Simulation summary

Within PBE, NaH [Fm-3m] is found to have a calculated VBM–CBM gap of 3.8 eV. Within PBE+D3(BJ), Janus SnSSe [P3m1] is found to have a calculated VBM–CBM gap of 0.7 eV. Experimentally, SnSSe (alloy, P-3m1) has a band gap of 1.59 eV (nanostructure, diffuse reflectance). zircon (ZrSiO₄) (at 10 GPa) was studied in PBEsol, where its calculated VBM–CBM gap equals 4.9 eV. As measured, ZrSiO4 (I41/amd) at ambient pressure has a band gap of 7.1 eV (estimate from synchrotron-excited luminescence spectra). NiAs-type SnCu (-2% uniaxial strain along [0001]) was studied in PBEsol, where its calculated VBM–CBM gap equals 0.0 eV. CdGeN2 [R-3m] was studied in LDA, where its calculated VBM–CBM gap equals 0.6 eV. Ta₃Al₅ [P4/mmm] was studied in LDA, where its calculated VBM–CBM gap equals 0.0 eV. Within LDA, Li2O [Fm-3m] (at 3 GPa) is found to have a calculated VBM–CBM gap of 4.9 eV. As measured, Li2O (Fm-3m) at ambient pressure has a band gap of 8.0 eV (single crystal). rock salt LiCl [Fm3̄m] was studied in HSE06@PBE, where its calculated VBM–CBM gap equals 7.8 eV. Experiment gives it a band gap of 9.4 eV (NaCl structure). zinc blende InP [F4̄3m] (-1.5% biaxial strain in the (111) plane) was studied in GLLB-SC, where its calculated VBM–CBM gap equals 1.5 eV. When unstrained InP (cubic (-43m), F-43m) is measured, the band gap is 1.35 eV. rutile-type SiO₂ (-2% uniaxial strain along [110]) was studied in PBEsol, where its calculated VBM–CBM gap equals 5.5 eV. Experimentally, unstrained SiO2 (P42/mnm) has an optical gap of 8.75 eV (single crystal, 290 K, optical absorption threshold). Within PBE, Ca₂BeN₂ [I4/mmm] is found to have a calculated VBM–CBM gap of 1.0 eV. K₂PdC₂ [P3̄m1] was studied in HSE06@PBE, where its calculated VBM–CBM gap equals 2.3 eV. In experiments on it, the optical gap is 2.55 eV (at the absorption edge's inflection point, at an unstated temperature, by diffuse reflectance, on a powder). Within HSE06, GeC₇ [P4̄3m] is found to have a calculated VBM–CBM gap of 3.5 eV. rock salt BaSe [Fm3̄m] (-3% uniaxial strain along [111], other dimensions held) was studied in PBE0, where its calculated VBM–CBM gap equals 3.4 eV. When unstrained BaSe (Fm-3m) is measured, the band gap is 3.58 eV. Li₂CN₂ [I4/mmm] (+1.5% biaxial strain in the (001) plane) was studied in HSE06, where its calculated VBM–CBM gap equals 4.9 eV. CsCl-type RbBr [Pm-3m] (on the lattice of CsBr) was studied in GW (G0W0 from PBE), where its calculated VBM–CBM gap equals 6.1 eV. Measurements on unstrained RbBr (rocksalt, Fm-3m) find a band gap of 7.4 eV.